First-principles data

According to DFT (PBEsol), tetragonal LaInO [#129] (remark: doubtful) has a density of states within about 0.2 eV of the Fermi level of 0.481 states/eV per atom. According to r²SCAN+D3(BJ), a substitutional Si impurity at the P site (site 1 of 2) in monoclinic Ba3In2P4 [#15] (1 in every 16 substituted) has a substitution energy of 2.18 eV. At the DFT (PBEsol) level, Ti substituting for Si in Cu2ZnSiS4 [Pmn21] (1 in 4) shows a substitution energy of -1.36 eV. At the hybrid DFT (HSE06) level, Cs4SeSO6 [P3m1] shows a formation energy of -1.64 eV per atom. According to hybrid DFT (HSE06), a neutral vacant O site (next to 1 Pt and 2 Sn) in a sheet of SnPt2O6 (27-atom supercell) has a calculated widest gap near the Fermi level of 2.472 eV and a calculated gap between filled and empty levels of 2.472 eV. According to hybrid DFT (HSE06), a neutral Si-on-Au antisite defect in monoclinic AuCu4Si [#12] (24-atom cell, chemical potentials of the pure elements) (remark: doubtful: it includes the strain energy of another functional's geometry) has a formation energy of -0.05 eV. According to DFT (PBEsol), Cl substituting for S in MgCdSTe [I212121] (1 in 8) has a substitution energy of 0.54 eV. According to hybrid DFT (HSE06), Pb substituting for As in Ag2InAsTe4 [I-4] (1 in 4) has a calculated gap between filled and empty levels of 0.000 eV. According to DFT (r2SCAN), monoclinic In4Bi2SeS7 [#8] has a density of 5.288 g/cm³, a mean distance to the nearest neighbour of 2.638 Å, a lattice constant a of 14.00 Å, a lattice constant b of 7.976 Å, a lattice constant c of 8.157 Å and a β of the conventional cell of 125.5 °. According to HSEsol, the (001) surface of B-Ta2O5 [C2/c] (5.4 Å film) has an ionization potential of 8.66 eV. According to r²SCAN+SOC, a cubic TiIrCoSi(110) slab [#216] (t_film = 4.2 Å) (remark: not the ground state) has a density of states within about 0.2 eV of the Fermi level of 0.596 states/eV per atom, a largest spin moment on one atom of 1.231 μB and a largest orbital moment on one atom, in size of 0.044 μB. According to HSEsol+SOC, a tetragonal PtAuAgZn(110) slab [#99] (t_film = 8.1 Å) (remark: doubtful) has a density of states within about 0.2 eV of the Fermi level of 0.299 states/eV per atom. According to HISS, a substitutional Bi impurity at the vanadium site in L12 VCo3 (1 in every 8 substituted) has a density of states within about 0.4 eV of the Fermi level of 0.293 states/eV per atom. At the r²SCAN+D4 level, B substituting for C in CaC6 [P63/mmc] (8.33% B) shows a density of states within about 0.4 eV of the Fermi level of 0.195 states/eV per atom. According to DFT (r2SCAN), a trigonal BaSrPt2Ga2(11-20) slab [#164] (t_film = 8.7 Å) has a density of states within about 0.2 eV of the Fermi level of 0.607 states/eV per atom. At the r²SCAN+rVV10 level, rhombohedral Co3Cu4 [#166] (remark: doubtful: it includes the strain energy of another functional's geometry) shows a formation energy of 0.10 eV per atom. According to DFT (PBEsol), a tetragonal WNi8(001) slab [#139] (t_film = 7.1 Å) has a surface energy of 2.91 J/m². According to DFT (r2SCAN), the (10-10) surface of Nb2IrAl3 [P63/mmc] (8.9 Å film) has a density of states within about 0.2 eV of the Fermi level of 0.459 states/eV per atom. According to DFT-LDA, a sheet of InGaSeTe [P3m1] (2 layers) (remark: doubtful) has an electron affinity of 5.42 eV. According to DFT (r2SCAN), USbTe [P4/nmm] has a density of states within about 0.2 eV of the Fermi level of 0.728 states/eV per atom, a spin polarisation near the Fermi level of 73.33 % and a largest spin moment on one atom of 2.570 μB. As measured, it has an ordered moment of 1.93 μB (tetragonal P4/nmm, single crystal, for U, magnetization). At the r²SCAN+rVV10 level, the (10-10) surface of Sc2ZnAl3 [P63/mmc] (9.2 Å film) shows a density of states within about 0.2 eV of the Fermi level of 0.788 states/eV per atom. According to DFT (PBEsol), a tetragonal Ba2IrO4(001) slab [#139] (t_film = 6.6 Å) has a work function of 2.01 eV. According to r²SCAN+rVV10, a tetragonal Y4CSn2(100) slab [#139] (t_film = 11.8 Å) has a work function of 3.37 eV. According to DFT (r2SCAN), a neutral B vacancy in MnB2 [P6/mmm] (24-atom cell, Mn-rich) (remark: doubtful: it includes the strain energy of another functional's geometry) has a formation energy of 0.30 eV.